When ScVO₃ in R3c is calculated with r²SCAN, the volume is 10.8 Å³/atom.

We ran HSE12 on Cd₄SSeTe₂ in P3m1 and found that its volume is 31.0 Å³/atom.

When TiNiSi₄ in P4/mmm ((100) biaxial strain, ε = -0.8%) is calculated with r²SCAN, the volume is 14.4 Å³/atom.

When 3R-WSe₂ in R3m ((0001) biaxial strain, ε = +0.5%) is calculated with GFN1-xTB (tight binding) (remark: doubtful: it relaxed to a cell whose proportions differ from the given one's by over 8%), the volume is 18.9 Å³/atom. When unstrained WSe2 (P63/mmc) is measured, the volume is 20.26 Å³/atom (diffraction).

When Zn₅CdS₄Te₂ in Cm is calculated with MACE-MPA-0 (machine-learned potential), the volume is 23.9 Å³/atom.

We ran r²SCAN on TlAlS₂ in I-4m2 and found that its volume is 23.1 Å³/atom.

We ran HSE06 on RbYS₂ in P6₃/mmc ((10-10) biaxial strain, ε = +0.75%) and found that its volume is 27.6 Å³/atom. Measurements on unstrained RbYS2 (R-3m) find a volume of 26.95 Å³/atom (302 K, diffraction).

When HgMg3SeTe3 in P3m1 is calculated with r²SCAN, the volume is 32.3 Å³/atom.

When NH₄Br in Imm2 is calculated with r²SCAN (remark: doubtful: two programs disagree under PBEsol), the volume is 13.4 Å³/atom. When NH4Br (P-43m) is measured, the volume is 10.67 Å³/atom (diffraction).

When NaInTiF₆ in P312 is calculated with r2SCAN+SOC, the volume is 17.1 Å³/atom.

We ran PET-MAD-S 1.6 (machine-learned potential) on A15 V₃Ir in Pm-3n and found that its volume is 13.4 Å³/atom. Experimentally, it has a volume of 13.70 Å³/atom (diffraction).

We ran LDA on In4AsP3 in Pm-3m and found that its volume is 20.5 Å³/atom.

When Sc4SnC2Sb in P-6m2 is calculated with HSE12s, the volume is 18.0 Å³/atom.

We ran MACE-MPA-0 (machine-learned potential) on ScInW₂O₈ in P-3m1 and found that its volume is 20.3 Å³/atom.

When NbNi₆Ge in P-6m2 is calculated with PBEsol, the volume is 11.4 Å³/atom.

We ran MACE-MPA-0+D3(BJ) (machine-learned potential) on YOBr in R-3m and found that its volume is 20.7 Å³/atom.